{"compound": "Ge4S2SeTe", "space_group": "Pm", "system": "-1% biaxial strain in the (001) plane", "method": "PBE0@PBE", "calculated band gap [eV]": 1.4}
{"compound": "rocksalt yttrium(III) nitride", "expt.": "formation enthalpy = -301 kJ/mol (298 K)", "method": "DFT (PBEsol)", "formation energy [eV per atom]": -1.9}
{"compound": "trimanganese tellurate", "space_group": "R-3", "system": "+2% equibiaxial strain in (0001)", "expt.": "unstrained Mn3TeO6 (Mg3TeO6 type, R-3): density = 5.19 g/cm³ (pycnometry); unstrained Mn3TeO6 (R-3): a = 8.852, c = 10.65 Å (5 K, neutron powder diffraction)", "method": "DFT (PBE)", "remark": "not the ground state", "lattice constant a [Å]": 9.118, "lattice constant c [Å]": 10.62, "density [g/cm³]": 5.064, "mean distance to the nearest neighbour [Å]": 2.013, "shortest distance from O to its first shell of neighbours [Å]": 1.977, "longest distance from O to its first shell of neighbours [Å]": 2.284}
{"compound": "Cs2NaF3", "space_group": "P-3m1", "method": "DFT (PBEsol)", "density [g/cm³]": 4.492, "mean distance to the nearest neighbour [Å]": 2.722, "lattice constant a [Å]": 3.877, "lattice constant c [Å]": 9.818, "mean distance from the F site to its first shell of neighbours [Å]": 2.724}